* Sc5In2N7 (C2/m), C2/m order with 33% unlike pairs: PBE0 calculated bandgap energy 2.42 eV
* ZrMoN2 (P-6m2): DFT (LDA) electronic density of states near the Fermi level (within about 0.2 eV) 0.526 states/eV per atom, average band velocity magnitude at E_F 2.700 10⁵ m/s
* SnSi2Ge3 (P3m1, trigonal), +3% biaxial strain in the (0001) plane: PET-OMAD-S (machine-learned potential) volume 24.5 Å³/atom
* Sr2AlNbO6 (P4/mmm, tetragonal): SevenNet-l3i5 (machine-learned potential) Voigt–Reuss–Hill shear modulus 97.06 GPa, Hill Young's modulus E_H 242.6 GPa, C11 324.0 GPa, C12 101.0 GPa, C13 97.84 GPa, C33 231.7 GPa
* Ta2NbMoP4 (P3m1, trigonal): DFT-r2SCAN volume 15.5 Å³/atom
* TiO2 (P42/mnm, tetragonal), on the lattice of SnO2: DFT-PBE C33 222.3 GPa, C44 75.68 GPa, VRH Poisson's ratio 0.158, v_L (polycrystal) 6.792 km s⁻¹, transverse sound velocity v_t of the polycrystalline aggregate 4.329 km s⁻¹, θ_D from the mean sound velocity 608.5 K; vs measured: unstrained TiO2 (P42/mnm): Poisson's ratio 0.28 (296 K, purity 99.6%, sample density 4.01 g/cm3); unstrained TiO2 (rutile, P42/mnm): C33 483.95 GPa (single crystal, 298 K), C44 120 GPa (single crystal), longitudinal speed of sound 9.2 km/s (polycrystal), transverse speed of sound 5.076 km/s (single crystal, 298 K, Hill average from single-crystal constants, Brillouin scattering), Debye temperature 781 K (from elastic constants, averaged acoustic velocities)
* LiHAs2O6 (R32, rhombohedral): PBE+D3(BJ) volume 8.2 Å³/atom
* MgZnGe2O6 (R3, rhombohedral), +1.5% biaxial strain in the (0001) plane: DFT-PBEsol strain along the (0001) plane normal -0.950 %
* fluorite-type PtSn2 (Fm-3m, cubic): PET-OMat-S (machine-learned potential) volume 23.4 Å³/atom; vs measured: volume 22.25 Å³/atom (diffraction)
* GaAlO3 (R-3, rhombohedral), +1.6% biaxial strain in the (0001) plane: DFT-PBE volume 9.6 Å³/atom
* Y3AlN4 (R-3m, rhombohedral), on the lattice of Y3ScN4: DFT (LDA) bulk modulus K 153 GPa
* YGaO3 (P63cm, hexagonal), on the lattice of ScGaO3: DFT-PBEsol bulk modulus K 266 GPa